According to rVV10, Zr3S2Se4 (R3) has a computed bandgap energy of 0.46 eV.
According to AM05, PbGe2 (Cm, monoclinic) has a computed bandgap energy of 0.00 eV.
At the vdW-DF2 level, HfPt2S2Se4 (P3m1, trigonal) shows a computed bandgap energy of 0.40 eV.
At the HSE06 level, ordered GaP0.5As0.5 (P3m1, trigonal) (+1% biaxial strain in the (0001) plane) shows a computed bandgap energy of 1.53 eV. Experimentally, unstrained GaP0.5As0.5 (alloy, F-43m) has a band gap of 2.0 eV (300 K).
According to r2SCAN-L, Pt2RhAl (P4/mmm) has a computed bandgap energy of 0.00 eV.
According to DD-r2SCANH, ordered Mg0.5Cd0.25Hg0.25Te (Pm, monoclinic) has a computed bandgap energy of 1.82 eV.
According to WC, NaBaLaCl6 (P3, trigonal) has a computed bandgap energy of 3.96 eV.
According to B1WC, ordered Mg0.25Cd0.25Zn0.5S (R3m, rhombohedral) has a computed bandgap energy of 2.67 eV.
According to LDA, ordered Al0.25In0.75P0.5As0.25Sb0.25 (P1, triclinic) has a computed bandgap energy of 0.33 eV.
At the evGW0@r2SCAN level, ordered Ba2.5Sr0.5BPO3 (P-6m2, hexagonal) shows a computed bandgap energy of 3.29 eV.
At the r²SCAN level, LiTaN2 (R-3m) shows a computed bandgap energy of 1.46 eV.
At the M06 level, Bi3O4Br (P4/mmm, tetragonal) shows a computed bandgap energy of 2.70 eV.
At the PBE0+SOC level, Ag4TiTe4 (I-42m) shows a computed bandgap energy of 2.04 eV.
According to HSE06, BeZn3Te4 (R3m, rhombohedral) has a computed bandgap energy of 2.61 eV.
At the DD-r2SCANH level, Cs2CaH4 (I4/mmm, tetragonal) shows a computed bandgap energy of 5.62 eV.
According to r²SCAN, Pd3O8 (R-3, rhombohedral) (on the lattice of Ni3O8) has a computed bandgap energy of 0.00 eV.